DFT results

1. cubic NaHgSbSe3 (P213, no. 198): r²SCAN+rVV10 volume per atom 30.6 Å³/atom
2. tetragonal KBa2ClF4 (P4/mmm, no. 123): r²SCAN density ρ 3.79 g/cm³, energy relative to competing phases 167 meV/atom, cohesive energy (E_coh) 4.75 eV/atom
3. Ba2NH (P-3m1): r²SCANh volume per atom 23.0 Å³/atom [experiment: Ba2NH (R-3m): volume = 23.97 Å³/atom (293 K, diffraction)]
4. tetragonal RbRh2P2 (I4/mmm, no. 139): r²SCAN+rVV10, from the optical spectrum Drude plasma frequency 3.48 eV